Simulation summary

compound, space group, case, observed, theory, calculated band gap [eV]
klockmannite CuSe, -, (0001) in-plane biaxial strain of +1.6%, -, DFT-PBEsol, 0.00
Mo1 Se4 W1, P-6m2, (0001) in-plane biaxial strain of -1%, "Mo0.5W0.5Se2 (monolayer, P63/mmc): optical gap 1.65 eV (monolayer, 12 K, photoluminescence)", HSE06@PBE, 1.22
Pb2 S1 Se1, Amm2, -, "PbS0.5Se0.5 (alloy, Fm-3m): band gap 0.33 eV (300 K)", r2SCAN+rVV10, 1.08
Cd2 Se1 Te1, R3m, -, -, DFT-PBEsol, 0.23
Nb1 Se4 Te4 W3, Pm, sheared by +3% between the [010] and [100] axes, -, DFT (LDA), 0.00
Hg1 Mg2 S2 Se1, Cm, at the lattice parameters of Cd2HgS2Se, -, HSE06@PBE, 2.44
cubic SrTiO3, Pm-3m, +1% uniaxial strain along [001], "unstrained SrTiO3 (perovskite, Pm-3m): band gap 3.27 eV", GW (G0W0@PBE), 3.15
S2 W1, -, "isolated sheet, in-plane ε_xx = ε_yy = -2%", -, GFN1-xTB (tight binding), 2.41
Al4AsSb3, Cm, "+1.5% biaxial strain in the (010) plane, other dimensions held", -, DFT-PBEsol, 0.61
Al5 In1 P6, P31m, -, -, RPBE, 1.96
Pb2SO5, C2/m, "-3% uniaxial strain along [010], other dimensions held", -, DFT-PBE, 3.17
zinc-blende SiC, -, "ε_biax = +2.25% in the (110) plane, all other strains zero", "unstrained SiC (β (cubic, 3C), F-43m): band gap 2.3 eV", GW (G0W0@PBE), 1.99
Hf2SnPtS8, P2/m, -0.8% uniaxial strain along [100], -, revPBE, 0.68
As1 Cd1 I1 Zn1, R3m, (0001) in-plane biaxial strain of -3%, -, hybrid DFT (HSE06), 0.39
AgCl, Pm-3m, -, "AgCl (rock-salt, Fm-3m): band gap 3.2 eV (300 K, indirect)", DFT (r2SCAN), 1.18
Cl6 K2 Re1, Fm-3m, at the lattice parameters of K2ReBr6, -, PBE0@PBE, 3.72
Hf2 Mo1 N4 Zr1, P3m1, "ε_biax = +2% in the (0001) plane, all other strains zero", -, r2SCAN+rVV10, 0.00
tetragonal BaTiO3, -, +2.4% uniaxial deformation along [110], unstrained BaTiO3 (P4mm): band gap 3.3 eV, DFT-PBE, 1.81
cubic SrF2, -, "ε_biax = +2% in the (110) plane, all other strains zero", -, HSE06@PBE, 8.87
Bi2Pd, I4/mmm, -, "band gap 0 eV (β, a metal, no gap)", rev-vdW-DF2, 0.00
Ge1 O8 Si1 Zn4, I-4, +1.5% uniaxial deformation along [001], -, GLLB-SC, 4.67
trirutile MgTa2O6, -, +1.6% uniaxial deformation along [001], unstrained MgTa2O6 (P42/mnm): band gap 4.28 eV (absorption edge in optical transmission), HSE06@PBE, 4.75
Ca1 O6 Pb1 Ti2, P4mm, -2.4% uniaxial deformation along [110], -, DFT (LDA), 1.83
Ba1 O6 Sr1 Ti2, P4/mmm, +2.4% uniaxial deformation along [100], "Ba0.5Sr0.5TiO3 (alloy, Pm-3m): optical gap 3.05 eV (film, spin-coated at 5500 rpm on Si, annealed at 850 C, Tauc plot from reflectance)", hybrid DFT (HSE06), 3.11
stannite CuZn2GaS4, -, +0.75% uniaxial deformation along [001], -, r2SCANh, 2.55
Ge1 Si2, P-3m1, -, -, GW (G0W0@PBEsol), 0.89
Al2 N5 Sc3, C2/m, (100) in-plane biaxial strain of -3%, -, DFT (r2SCAN), 0.72
Ge4SSe3, P4/mmm, -, "GeS0.25Se0.75 (alloy, Pnma): band gap 1.27 eV (nanostructure, diffuse reflectance)", DFT (r2SCAN), 0.00
TiTa2NbC4, R3m, -2% biaxial strain in the (0001) plane, -, rev-vdW-DF2, 0.00
Pb1 Sn2 Y1, P4/mmm, -, -, DFT-PBEsol, 0.00
Pt1 Te4 W1, P2/m, -, -, rSCAN, 0.00
Al3 Cu1 Ir1 Pt1, P4mm, -, -, DFT-PBE, 0.00